Q: What does r²SCAN give for a (0001) slab of RbCd4As3 (No. 166)?
A: The surface energy per unit area is 0.39 J m-2.

Q: What does r²SCAN give for CaCdO2 (No. 166)?
A: The calculated band gap E_g is 2.44 eV.
In experiments on Cd0.5Ca0.5O (alloy, Fm-3m), the optical gap is 2.83 eV.

Q: What does Boltzmann equation in r²SCAN give for ZnBe2Te3 (No. 44) (temperature: 300)?
A: The average κ_L at 300 K (BTE, r2SCAN) is 20.31 W m-1 K-1, the r2SCAN BTE phonon thermal conductivity κ_ph in the direction of poorest heat conduction at 300 K is 18.08 W m-1 K-1, the ratio of largest to smallest principal lattice thermal conductivity at 300 K from the phonon Boltzmann equation at the r²SCAN level is 1.32 and the mode-averaged phonon linewidth normalized by frequency at 300 K with the r2SCAN meta-GGA is 0.6 %.

Q: What does r²SCAN give for La2CoO4 (No. 138)?
A: The atomic volume is 13.8 Å^3/atom.
In the lab, La2CoO4 (Cmce) shows a volume of 13.50 Å³/atom (diffraction).

Task: estimate the r²SCAN result for CaPbZr2O6 (No. 26).
Answer: ρ 6.42 g/cc, formation energy ΔE_cp relative to the most competing phases 28 meV per atom and atomization energy per atom 6.48 eV atom⁻¹

Task: estimate the HSE result for ZnMoTeO6 (No. 18).
Answer: calculated band gap E_g 4.22 eV

Q: What does r²SCAN+rVV10 give for Sc6O (No. 162)?
A: The net spin moment is 0.00 μB/atom.

Q: What does r²SCAN give for Ti2PTe2 (R-3m)?
A: The transport spin polarisation P_t (negative for minority spin) is 0.00 %, the smallest principal value of the plasma frequency tensor is 2.01 eV, the ω_p (maximum over directions) is 3.80 eV, the ρλ figure of merit is 21.7 10⁻¹⁶ Ω m², the product of bulk resistivity and mean free path along the most favourable axis is 16.6 10⁻¹⁶ Ω m² and the resistivity scaling figure of merit ρ_0 × λ (worst axis) is 57.0 10⁻¹⁶ Ω m².

Task: estimate the HSE result for 8H-ZnS (P63mc).
Answer: κ-weighted median phonon MFP (HSE06, BTE, 300 K) 333.5 nm, Tr(κ_L)/3 of the isotope-pure crystal at 300 K from the phonon Boltzmann equation with HSE06 31.35 W m-1 K-1 and 4ph share of the total scattering rate of heat-carrying phonons at 300 K (HSE06 phonon BTE) 16.4 %

Task: estimate the HSE06 with independent particles, at long wavelengths result for Sr2La2MgTi3O12 (No. 1).
Answer: zero-frequency IPA birefringence from the HSE06 band structure 0.021 and static refractive index (HSE06, independent-particle approximation) 2.10

Task: estimate the HSE06, on the structure from r²SCAN+U result for rhodonite (manganese(II) metasilicate).
Answer: ε_∞ 2.99

Task: estimate the r²SCAN+rVV10 result for Na5Nd4Ge4O16F (No. 82).
Answer: shear modulus 40 GPa and tensile modulus 106 GPa

Q: What does r²SCAN+U give for Ca2MnTiO6 (No. 14)?
A: The ΔE_f is -3.01 eV atom⁻¹.

Q: What does r²SCAN give for Ca3RuO6 (No. 148)?
A: The ρ is 3.86 g/cc, the formation energy ΔE_cp relative to the most competing phases is 10 meV per atom, the atomization energy per atom is 5.37 eV atom⁻¹ and the DOS at E_F is 0.48 per eV per atom.

Q: What does r²SCAN give for bismuth nickel oxide (No. 14)?
A: The atomic volume is 11.2 Å^3/atom.

Q: What does r²SCAN give for cation-ordered wurtzite Zn3WN4?
A: The r2SCAN phonon thermal conductivity in the a direction at 300 K from Boltzmann transport theory is 36.85 W m-1 K-1, the r2SCAN lattice thermal conductivity κ_L in the b direction at 300 K from the phonon Boltzmann equation is 33.03 W m-1 K-1, the phonon thermal conductivity along the c axis at 300 K from r2SCAN Boltzmann transport calculations is 41.21 W m-1 K-1, the phonon mean free path at 50% cumulative lattice thermal conductivity at 300 K (BTE, r2SCAN) is 210.0 nm, the directionally averaged lattice thermal conductivity κ_l at 300 K for a monoisotopic composition (Peierls–Boltzmann equation, r2SCAN) is 42.03 W m-1 K-1 and the four-phonon contribution to the total scattering rate of heat-carrying phonons at 300 K (BTE, r2SCAN) is 8.0 %.